TlO$_{3}$Cl [R3m], (11$\bar{2}$0) surface, 6.0 Å slab by GW (G₀W₀@r²SCAN) -> calculated smallest direct gap 7.711 eV
CaRhAsF [P4/nmm], (101) surface, 10.8 Å slab by HISS (remark: doubtful) -> work function Φ 4.1 eV
In$_{2}$GaAl$_{5}$N$_{8}$ [Cm], Sc at the In position (site 1 of 2), 1 out of 4 by GW (G₀W₀@PBE) -> calculated widest DOS gap near the Fermi level E$_{F}$ 3.395 eV, calculated electronic gap between occupied and empty levels 3.395 eV
Ga$_{2}$AlBAs$_{4}$ [P$\bar{4}$2m], neutral B-on-As antisite, 64-atom host supercell, chemical potentials taken from the elemental phases by PBEsol+D3 (remark: doubtful: it includes the strain energy of another functional's geometry) -> defect formation enthalpy ΔH$_{f}$ 2.5 eV
zirconium dioxide (ZrO$_{2}$) [Pca2$_{1}$], Ba at the Zr position, 1 out of 16 by MACE-MPA-0+D3(BJ) (machine-learned potential) -> substitutional energy 7.3 eV
Mo2STe3 [P3m1], neutral Te vacancy (site 3 of 3), 24-atom cell, from the pure elements by PBEsol (remark: doubtful: it includes the strain energy of another functional's geometry) -> defect formation enthalpy ΔH$_{f}$ 2.4 eV
SrTaIr [P4/nmm], (100) surface, 4.5 Å slab by r²SCAN (remark: doubtful) -> density of states within about 0.2 eV of the Fermi energy 1.028 states/eV per atom
TlLi2AsSe3S [#8] by PBEsol -> theoretical density 4.943 g cm⁻³, ⟨d$_{NN}$⟩ 2.442 Å, unit-cell edge length a 8.089 Å, lattice constant b 9.740 Å, length of lattice vector c 6.222 Å, lattice angle β of the conventional cell 129.6 degrees
Rh$_{3}$Ni [Pm$\bar{3}$m], (111) surface, 8.6 Å slab by r²SCAN (remark: doubtful) -> work function Φ 5.1 eV
LuNiAl2 [Cmcm], (110) surface, 11.1 Å film by r²SCAN+rVV10 -> density of states within about 0.2 eV of the Fermi energy 0.544 states/eV per atom
YbNiGa [Pnma] by PBEsol -> ΔE$_{f}$ -0.6 eV per atom
Ca$_{5}$Ir$_{3}$O$_{12}$ [P$\bar{6}$2m], B at the O position (5-fold site), 1 out of 24 by HSE06 -> substitutional energy 5.8 eV
In$_{3}$BAs$_{2}$Sb$_{2}$ [Cm], (010) surface, 8.4 Å slab by HISS+SOC -> calculated band gap E$_{g}$ 1.4 eV
TaPd2 [Immm], In substituting for Ta, 1 in 9 by r²SCAN -> substitutional energy 0.4 eV
Ti$_{5}$Sn, film, in (100) orientation,, roughly 8 Å in thickness, outermost Ti sites occupied by Nb by HSE06 -> work function Φ 4.6 eV
La$_{2}$BiO$_{2}$ [I4/mmm], S at the O position, 1 out of 10 by AM05 (remark: doubtful: it includes the strain energy of another functional's geometry) -> substitutional energy 4.2 eV
rutile tin dioxide, (101) surface, 8.0 Å slab by PBEsol -> calculated band gap E$_{g}$ 0.8 eV [experiment: bulk SnO2 (rutile, P42/mnm): band gap = 3.8 eV (powder, UV-vis-NIR diffuse reflectance)]
Au$_{3}$Bi$_{5}$Sb [P31m], neutral missing Bi atom (12-fold site), 27-atom simulation cell by PBEsol -> average outward movement of the atoms coordinating the defect site -0.167 Å, max. displacement of host atoms 1.066 Å
Mg$_{6}$Rh$_{2}$Pt [P$\bar{3}$m1], Zn at the Pt position, 1 out of 4 by OFR2 -> density of states within about 0.4 eV of the Fermi energy 0.384 states/eV per atom
WSi2O6 [C2/c], (001) surface, 4.8 Å film by r²SCAN -> valence band maximum below the vacuum level 5.4 eV
AgCuCdSiS$_{4}$ [I$\bar{4}$], Au at the Cd position, 1 out of 4 by HSE06 -> calculated widest DOS gap near the Fermi level E$_{F}$ 1.717 eV, calculated electronic gap between occupied and empty levels 0.000 eV
AlSiP$_{3}$ [Pnma], (001) surface, 12.1 Å slab by PBEsol -> EA 4.7 eV
Sr2Cu4ZnSi3 [C222], Ga substituting for Si (4-fold site), 1 in 9 by OFR2 (remark: doubtful: it includes the strain energy of another functional's geometry) -> substitutional energy 0.0 eV
WMoSTe$_{3}$ [Cm], I at the Te position (site 1 of 3), 1 out of 12 by HSE06 -> calculated electronic gap between occupied and empty levels 0.605 eV, total spin moment per cell 1 Bohr magnetons, largest atomic spin magnetic moment 0.727 Bohr magnetons